Formula  Symmetry  Case  experimental value  Theory  Result
KCuBr3  P2_1/c  -  -  a test of r2SCAN+rVV10's magnetic order (no splitting calculated)  mean altermagnetic spin-splitting energy calculated with the HSE06 hybrid functional 0.000 eV
Li2MgPtSi  R3m  -  -  r2SCAN meta-GGA  cell volume per atom 15 Å3/atom
Gd2CSe  R-3m  -  -  GGA-PBE  net magnetization 0.0 Bohr magnetons per atom
Li9Ta3N8  P-3m1  -  -  HSE06 hybrid DFT  calculated E_gap 1.9 eV
La3Yb2Sb3As  P6_3/mcm  -  -  r2SCAN meta-GGA  net magnetization 0.1 Bohr magnetons per atom
diarsenic trioxide  Pna2_1  -  As2O3 (P21/c): volume = 15.30 Å³/atom (diffraction)  r2SCAN+D4  cell volume per atom 17 Å3/atom
Sr2MgMn2P2O2  I4/mmm  double counting: following, kelvin: 600  -  PBEsol+DMFT at 600 K  smaller of the magnetic-ion shares of the valence and conduction band edge states in DMFT, taken as 0 when no gap exists or a wide band sets it 36 %
RbMnCl4  R-3  -  -  HSE06 hybrid DFT  site magnetic moment (max.) 3.70 μB; μ_0M_s 0.26 T; FM stabilisation energy against the most favourable competing order 14 meV per magnetic atom